DFT results

formula  symmetry  method  magnetization M [μB/atom]  measured
Ba2SrTi2O7  Fmm2  HSE  0.0  -
FeO₇P₂Sr  No. 14  r2SCAN+U  0.0  -
Sn₃Te₄  No. 221  r2SCAN+rVV10  0.0  -
BiInTe  No. 62  HSEsol  0.0  -
As₆BaO₂₄Zr₄  No. 148  r²SCAN  0.0  -
Cl₂PdTe  No. 2  rev-vdW-DF2  0.0  -
Ba2AgCoN2  Pmmm  r²SCAN  0.0  -
pilsenite (Bi₄Te₃)  No. 166  LDA  0.0  -
Ga₂U  No. 191  r²SCAN  0.0  saturation moment per atom 0.9033 μB (4.2 K, spontaneous magnetization)
AsSe₃Y₄  No. 139  r²SCAN  0.0  -
Ag2CdGeSe4  Pna21  HSE  0.0  -
Heusler InPd₂Sc  No. 225  r²SCAN  0.0  -